First-principles data

According to HSE12, a (11-20) film of Ga4N3P (about 8 Å thick (on the ordered crystal's own axes), with As for the outermost P) has a calculated lowest direct band-gap energy E_dir of 1.533 eV.
According to HSE12s, Ca2RuH6 [#225] has a calculated lowest direct band-gap energy E_dir of 4.167 eV.
According to HSEsol, the (001) face of K2HgCl4 [#12] (20.6 Å film) has a calculated lowest direct band-gap energy E_dir of 4.041 eV.
According to HSE06, a (110)-oriented film of La2Ti2O7 (about 12 Å thick (on the ordered crystal's own axes)) has a calculated lowest direct band-gap energy E_dir of 5.487 eV.
According to PBEsol, ScIn4N5 [#8] has a calculated lowest direct band-gap energy E_dir of 0.515 eV.
According to LDA, a freestanding sheet of In4Se3S [#6] (2 layers) has a calculated lowest direct band-gap energy E_dir of 1.012 eV.
According to HSE06, the (110) face of GaAl2P3 [#20] (15.5 Å film) has a calculated lowest direct band-gap energy E_dir of 1.797 eV.
In experiments on bulk ZrO2 (monoclinic, P21/c), the smallest direct gap is 5.3 eV (electron energy loss spectroscopy). According to HSE06, the (110) face of ZrO2 [#12] (9.0 Å film) has a calculated lowest direct band-gap energy E_dir of 6.000 eV.